DFT results

According to PET-OMat-S (machine-learned potential), Nb₄CrCuB₄ (P4/m) has a volume of 12 Å³ per atom.
According to PBEsol+DMFT, Nb₂Al (I4/mmm) has a largest lasting moment of a d shell in the paramagnet of 0.164 μB, a largest instantaneous moment of a d shell of 1.748 μB and a mass enhancement of the quasiparticles of 1.120.
According to HSE06, HfPdAgAl (P-43m) has a calculated band gap of 0.0 eV.
At the HSE06+D3 level, IBr₃ (P-1) (in the unit cell of ICl₃) (remark: doubtful) shows a mean electron mass of 0.36 electron masses.
According to GGA-PBEsol, IrIn2 (Fddd) (+1.5% biaxial strain in the (001) plane) has a density of states within about 0.4 eV of the Fermi level of 0.545 states/eV per atom, an energy relative to the unstrained cell of 5.916 meV/atom and a mean in-plane stress, positive in tension of 3.154 GPa.
According to LDA, Ta2ZrS2Se4 (P3m1) has an energy of formation of -1.1 eV per atom.
According to MGGAC, ordered Hf₀.₇₅Zr₀.₂₅S₁.₂₅Te₀.₇₅ (P3m1) has a density of states within about 0.4 eV of the Fermi level of 0.181 states/eV per atom.
According to r²SCAN, La₂Ni₄CoSi₃ (P-4m2) (+3.6% shear, axes [100] and [001]) has a calculated band gap of 0.0 eV.
According to HSE06, Ag₂Cr₃NbS₈ (R-3m) (up-up-down magnetic order) has a net moment of 0.2 μB per atom.
At the HSE06 level, TiRuBr6 (P-31m) (+0.5% biaxial strain in the (0001) plane) shows a calculated smallest direct gap of 1.581 eV.
According to WC, CdSiP2 (I-42d) (-1.6% uniaxial strain along [110]) has a mean electron mass of 0.33 electron masses.
At the MACE-MPA-0 (machine-learned potential) level, Hf₄WIn₃ (P4/mmm) shows a shear modulus (Hill average) of 42.92 GPa, a Young's modulus (Hill average) of 113.9 GPa, an elastic constant C11 of 169.2 GPa, an elastic constant C12 of 78.17 GPa, an elastic constant C13 of 97.99 GPa and an elastic constant C33 of 115.0 GPa.
According to HSE06, SrMg₂Au₂Al₂ (R-3m) has a density of states within about 0.2 eV of the Fermi level of 0.435 states/eV per atom.
At the GGA-PBEsol level, Cs₂Li₄WO₆ (P-3m1) (remark: without LO-TO splitting) shows a top optical phonon of 769 cm⁻¹.
According to MACE-MPA-0 (machine-learned potential), Yb₂AgAuIn₄ (Amm2) (under uniaxial strain of +1.5% in the [010] direction) has an energy relative to the unstrained cell of 0.819 meV/atom and a uniaxial stress, positive in tension of 0.736 GPa.
At the r²SCAN-L level, Li₂CaY₃S₆ (C2/m) shows a density of states within about 0.4 eV of the Fermi level of 0.235 states/eV per atom.
At the HSE06 level, Mg₇S₂Se₂Te₃ (R3m) shows a volume of 28 Å³ per atom.
At the GGA-PBEsol level, TiNbGaC (P-6m2) shows a lowest optical phonon at the zone centre (negative if imaginary) of 89.21 cm⁻¹.
According to GGA-PBEsol, ScAlO₃ (P6₃/mmc) (remark: doubtful: the cell is unstable against strain in DFT) has an elastic constant C11 of 256.8 GPa, an elastic constant C12 of 271.0 GPa, an elastic constant C13 of 75.93 GPa, an elastic constant C33 of 292.0 GPa and an elastic constant C44 of 72.35 GPa.
At the GGA-PBEsol level, Pd₅Hg (P4/mmm) shows a volume of 15 Å³ per atom.
According to r²SCAN+rVV10, Fe₂Ni₉Si (P4/mmm) has a net moment of 0.9 μB per atom.
At the r²SCAN level, ordered LiIn₀.₅Al₀.₅STe₀.₅Se₀.₅ (P1) (remark: doubtful) shows a hole mass (harmonic mean over directions) of 1.705 m_e.
At the r²SCAN level, ordered PbHgS₀.₅Te₁.₅ (C2/m) shows a mean distance from the Hg site to its 6 nearest neighbours of 3.120 Å.
As measured, unstrained Na2NiO2 (Cmc21) has a volume of 11.84 Å³/atom (diffraction). According to r²SCAN, Na₂NiO₂ (Immm) ((100) biaxial strain, ε = -0.5%) has a volume of 12 Å³ per atom.
At the SCAN+rVV10 level, KMgCl3 (Pm-3m) shows a calculated band gap of 5.4 eV.
At the PET-OMat-S (machine-learned potential) level, SrPdBr₆ (R-3) (remark: without LO-TO splitting) shows a top optical phonon of 230 cm⁻¹.
At the MACE-MPA-0 (machine-learned potential) level, ordered PbSe₀.₅Te₀.₅ (Imma) shows an energy of formation of -0.5 eV per atom.
At the GGA-PBEsol level, Ti3RhCo4Ir4 (P2/m) shows a net moment of 0.0 μB per atom.
At the r²SCAN level, CsGeO6Cl (P312) (+1.6% uniaxial strain along [11-20]) (remark: doubtful) shows a hole mass (harmonic mean over directions) of 5.607 m_e.
According to r²SCAN, CaMg (Pnma) has a density of 1.712 g/cm³, a mean distance to the nearest neighbour of 3.356 Å, a lattice constant a of 6.222 Å, a lattice constant b of 5.693 Å, a lattice constant c of 7.053 Å and a mean distance from the Mg site to its 2 nearest neighbours of 3.410 Å.
At the PET-MAD-S 1.6+D3(BJ) (machine-learned potential) level, KAsHf₂O₆ (Amm2) (at a pressure of 6 GPa) shows a volume of 13 Å³ per atom.
According to r²SCAN, ordered In₀.₂Ga₀.₈P₀.₂As₀.₈ (R3m) (at a pressure of 4 GPa) has a volume of 22 Å³ per atom.